Pd2Au [C2/c], (001) surface, 9.2 Å film by PET-MAD-S 1.6 (machine-learned potential) => surface energy σ 1.23 J/m2
trigonal Cl₆InNiRb [P312], neutral Rbᵢ, 27-atom supercell, referenced to the pure elements by r²SCAN+rVV10 (remark: doubtful: it includes the strain energy of another functional's geometry) => formation enthalpy -1.57 eV
Ga4Al2P3Sb3 [P3m1], neutral Ga-on-Al antisite (next to 3 P and 1 Sb), 36-atom cell, from the pure elements by TM (remark: doubtful: it includes the strain energy of another functional's geometry) => formation enthalpy 0.24 eV
orthorhombic CoHf₃NbSb₂Ti₂ [Amm2] by DFT-LDA => electronic DOS in a window of about ±0.4 eV centered on the Fermi energy 0.751 states/eV per atom, mixing enthalpy with respect to P6̄2m Hf₃Ti₃CoSb₂ and P6̄2m Hf₃Nb₃CoSb₂ -5.991 meV atom⁻¹
tetragonal BaGe₂Mg₂ [I4/mmm] by MS2 => electronic DOS in a window of about ±0.4 eV centered on the Fermi energy 0.291 states/eV per atom
trigonal CCuNb₂S₂ [P3m1], neutral Cu_S (6-fold site), periodic cell with 24 atoms by TM => electronic DOS in a window of about ±0.4 eV centered on the Fermi energy 0.298 states/eV per atom
orthorhombic Au₂CeGe₂ [Fmmm] by GGA-PBEsol => net spin moment 0.15 μB/atom; vs observed: Au2CeGe2 (ThCr2Si2-type tetragonal, I4/mmm): saturation moment per atom = 0.372 μB (single crystal, in a saturating field, 2 K, magnetisation isotherm)
monoclinic HfS₆Se₂Sn₃ [Pm], neutral V_Sn (next to 2 S and 4 Se), 24-atom supercell, referenced to the pure elements by rVV10 (remark: doubtful) => formation enthalpy 3.11 eV
monoclinic C₂N₂Ti₅V₃ [Cm] by r²SCAN+D3(BJ) => electronic DOS in a window of about ±0.4 eV centered on the Fermi energy 0.533 states/eV per atom
ScFe2Al4 [I4/mmm] by r²SCAN+rVV10 => electronic DOS in a window of about ±0.4 eV centered on the Fermi energy 0.512 states/eV per atom, degree of spin polarisation around E_F -14.51 %, maximum local spin moment 2.294 Bohr magnetons
BiCa₂Pd₂, slab model of the (100) surface, thickness t ≈ 8 Å (ordered-cell indices), Ba substitution at the outermost Ca sites by rev-vdW-DF2 => work function 2.24 eV
Ba5Al6 [P-6m2], neutral Al-on-Ba antisite (14-fold site), 33-atom cell, Al-rich by r²SCAN+D4 => formation enthalpy 1.33 eV
rhombohedral NiPt₂Si₄ [R3̄m], neutral Pt_Si (9-fold site), periodic cell with 28 atoms by BEEF-vdW => electronic DOS in a window of about ±0.4 eV centered on the Fermi energy 0.376 states/eV per atom
tetragonal Al₆AuBa [P4/mmm] by MS1 => electronic DOS in a window of about ±0.4 eV centered on the Fermi energy 0.253 states/eV per atom
tetragonal CuHf₄Pd [P4/mmm] by rev-vdW-DF2 => electronic DOS in a window of about ±0.2 eV centered on the Fermi energy 0.614 states/eV per atom
tetragonal Mo₂NbO₁₀V [P4mm], neutral Cᵢ, 28-atom supercell, referenced to the pure elements by r²SCAN => formation enthalpy 4.06 eV
(100)-oriented tetragonal Cl₃CuRb surface [I4/mcm], 10.5 Å slab by r²SCAN (remark: doubtful: the k-mesh, or the interpolation on it, may be too coarse) => electronic DOS in a window of about ±0.2 eV centered on the Fermi energy 0.097 states/eV per atom
triclinic Cs₂O₅Se₂ [P1], Sb_Se (6-fold site), 1 out of 6 by r²SCAN => cell spin magnetic moment 1 Bohr magnetons, maximum local spin moment 0.295 Bohr magnetons
La2Ir [P-3m1], (10-10) surface, 7.3 Å film by vdW-DF => surface energy σ 1.03 J/m2
(112̄0)-oriented rhombohedral Ag₂SrZn surface [R3m], 9.1 Å slab by r²SCAN => electronic DOS in a window of about ±0.2 eV centered on the Fermi energy 0.404 states/eV per atom
SrMg2Ag4 [I4/mmm], (100) surface, 14.3 Å film by HSE => calculated E_g 0.00 eV
In3GaO6 [R-3] by r²SCAN => cell parameter a 8.940 Å, unit cell dimension c 10.58 Å
orthorhombic BiCuSe₂ [Pnma] by HSE => calculated largest energy gap near the Fermi level 1.052 eV, calculated gap between the highest occupied and lowest unoccupied levels 1.052 eV
CsCl-type RuV, Mn_V, dopant: Mn, 25% by TM (remark: doubtful: the cells may be in different spin or electronic states, so their differences needn't come from the stated change) => electronic DOS in a window of about ±0.4 eV centered on the Fermi energy 1.035 states/eV per atom
trigonal As₂SiTi₃Zr₃ [P31m], Bi_As, 1 out of 6 by r²SCAN => electronic DOS in a window of about ±0.4 eV centered on the Fermi energy 0.543 states/eV per atom
AuAgS4 [P2/c] by LC-ωPBE => median energy of optical excitations 9.706 eV
Ta7Ir6 [R-3m] by PET-OMat-S (machine-learned potential) (remark: without LO-TO splitting) => highest Γ-point phonon frequency 260 cm⁻¹
BaCuCrTe3 [P21/m] by HSE => maximum local spin moment 3.473 Bohr magnetons
tetragonal ordered Hf₀.₅Ti₀.₅IrCoZn [P4̄m2], neutral V_Co, periodic cell with 32 atoms by r²SCAN => mean outward relaxation of the nearest neighbours around the defect -0.014 Å, largest host-atom relaxation distance 0.079 Å
orthorhombic MgN₂Si, Re_Mg, dopant: Re, 12.5% by HSE => cell parameter a 5.246 Å, b-axis length 6.537 Å, unit cell dimension c 4.947 Å, avg. dopant–NN distance (4 neighbors) 2.176 Å, relative variation of the volume per atom 0.330 %
(010)-oriented orthorhombic LaPdSiZn₂ surface [Imm2], 8.6 Å slab by HISS => work function 3.42 eV
NbMoS3Se [P1], Sb substituting for Se, 1 in 6 by HSE06+D3(BJ) => electronic DOS in a window of about ±0.4 eV centered on the Fermi energy 0.263 states/eV per atom